r2SCAN predicts that chalcopyrite silver gallium sulfide in I-42d has a formation enthalpy of -0.63 eV atom⁻¹. In experiments on it, the formation enthalpy is -302.8 kJ/mol (298 K, EMF).

vdW-DF2 predicts that WCl6 in R-3 has a V/N of 27.6 Å³/atom. Experiment gives it a volume of 25.50 Å³/atom (diffraction).

revTPSS predicts that aluminum oxychloride in Pmmn (remark: it relaxed far from the starting structure) has a calculated minimum vertical gap between the valence and conduction bands of 6.27 eV.

HSE06+D3 predicts that t-selenium (remark: of the electrons alone, at long wavelengths) has a refr. index of 3.21 and a birefringence of 0.733. In the lab, it shows a refractive index of 2.737 (trigonal, class 32, single crystal, at 1150 nm, in the basal plane) and a size of the birefringence of 1.04 (trigonal).

vdW-DF3-opt2 predicts that gupeiite (triiron silicide) has a lattice parameter a of 5.564 Å. In the lab, it shows a = 5.64 Å.

revPBE+D3 predicts that rock-salt potassium chloride in Fm-3m has a high-frequency dielectric constant of 2.27. In experiments on it, the electronic permittivity is 2.2 (sylvite, above 10^12 Hz).

r²SCAN+D3 predicts that LuCoC2 in Amm2 has a longitudinal sound velocity of 5.97 km/s, a speed of sound (shear) of 3.41 km/s and a Debye temperature of 500 K. Measurements on it find a Debye temperature of 444 K (orthorhombic CeNiC2-type, calorimetric, low temperature specific heat).

vdW-DF3-opt2 predicts that half-Heusler titanium nickel tin in F-43m has an aggregate shear modulus of 70.1 GPa, a tensile modulus (isotropic) of 179 GPa, a Poisson's ratio (polycrystalline average) of 0.274, an elastic stiffness constant C11 of 231 GPa, an elastic stiffness constant C12 of 81.9 GPa and an elastic stiffness constant C13 of 81.9 GPa. Measurements on it find a shear modulus of 67.5 GPa (half-Heusler, isotropic polycrystal, printed as c44, RUS), a Young's modulus of 171.6 GPa (half-Heusler, polycrystal, RUS) and a Poisson's ratio of 0.271 (half-Heusler, polycrystal, hot-pressed).

HSE06 predicts that nickel oxide in Fm-3m has a V/N of 9.1 Å³/atom. As measured, it has a volume of 9.08 Å³/atom (diffraction).

rVV10 predicts that lithium nickel phosphate in Pnma (remark: without LO-TO splitting) has an ω_max(Γ) of 1048 cm-1.

r²SCAN+D3 gives indium(I) iodide in Cmcm a calculated VBM–CBM gap of 1.32 eV.

revPBE gives fcc strontium a K_0 of 10 GPa. As measured, it has a bulk modulus of 12.2 GPa (compressibility).

PBE gives cubic silicon pyrophosphate in Pa-3 (remark: the highest polar mode's) a long-wavelength transverse optical (TO) phonon frequency of 1164 cm-1.

BEEF-vdW gives KY(TeO3)2 in Pnma a calculated minimum vertical gap between the valence and conduction bands of 3.32 eV.

r²SCAN+D3 gives TbPO4 in I41/amd a static dielectric constant κ of 8.3. Experimentally, it has a static permittivity of 8.5 (ceramic, microwave frequency).

r²SCAN+rVV10 gives rhombohedral bismuth telluride a highest Γ-point phonon frequency including LO-TO splitting of 146 cm-1.

vdW-DF2 predicts that pyrochlore Cd2Re2O7 has a longitudinal sound velocity of 5.46 km/s, a speed of sound (shear) of 2.93 km/s and a Debye temperature of 411 K. In the lab, it shows a Debye temperature of 458 K.

PBE0 gives CsCl-type GdRh a formation enthalpy of -0.92 eV atom⁻¹. When it is measured, the formation enthalpy is -140 kJ/mol (298 K, high temperature calorimetry).

r²SCAN+D4 gives Nb3Au in Pm-3n a lattice parameter a of 5.208 Å. Experiment gives it a = 5.203 Å (A15, arc-melted, annealed in vacuum 1 week at 1400 C).

PBE+D3 gives europium(II,III) sulfide in I-43d a formation enthalpy of -2.09 eV atom⁻¹.

r²SCAN-L gives antifluorite potassium sulfide a lattice parameter a of 7.359 Å. In experiments on it, a = 7.39 Å (fluorite, X-ray diffraction).

r²SCANh predicts that spinel MnV2O4 has a spin magnetic moment μ_S on the manganese atom of 3.99 μ_B and a spin magnetic moment μ_S on the vanadium atom of 1.55 μ_B. Experiment gives it an ordered moment of 4.2 μB (for Mn, roughly, at 5 K, by neutron diffraction, on a powder) and an ordered moment of 1.3 μB (for V, roughly, at 5 K, by neutron diffraction, on a powder).

PBE+D3 gives sodium ditungstate in Cmce (remark: D3 may have made this false) a formation enthalpy of -2.20 eV atom⁻¹. As measured, it has a formation enthalpy of -2485 kJ/mol.

SCAN gives thulium phosphate in I4_1/amd (remark: 4f levels left out) a calculated minimum vertical gap between the valence and conduction bands of 6.93 eV.

PBE predicts that beta-lithium gallate has a calculated minimum vertical gap between the valence and conduction bands of 3.21 eV. In experiments on it, the band gap is 5.6 eV (orthorhombic).

r²SCAN0 gives cesium iodate in R3m (using the r²SCAN-relaxed structure) a calculated minimum vertical gap between the valence and conduction bands of 5.26 eV. As measured, it has a band gap of 4.2 eV (powder).

G0W0@r²SCAN, plus r²SCAN's shift by spin-orbit coupling gives Ba3Ta2Se9 in P21/c (on the r2SCAN+rVV10 structure) a calculated minimum vertical gap between the valence and conduction bands of 2.26 eV. Experiment gives it a band gap of 1.6 eV (monoclinic Ba3TM2Se9 type, powder, 298 K, UV-vis diffuse reflectance).

r²SCAN+D4 predicts that anatase TiO2 in I41/amd (remark: without LO-TO splitting) has an ω_max(Γ) of 637 cm-1. When it is measured, the highest zone-centre phonon is 639 cm⁻¹ (anatase, powder, Raman).

PBE+U gives manganese tungstate in P2/c a high-frequency dielectric constant of 4.92. As measured, it has an electronic permittivity of 5.48 (monoclinic wolframite-type, single crystal, along b, 10 K, polarized infrared reflectivity).

r²SCANh gives Li2PbGeS4 in I-42m a formation enthalpy of -0.97 eV atom⁻¹.

r²SCAN0 predicts that spinel CdCr2O4 in Fd-3m has a formation enthalpy of -2.27 eV atom⁻¹.

r²SCAN0 predicts that cubanite (CuFe2S3) has a calculated VBM–CBM gap of 2.86 eV.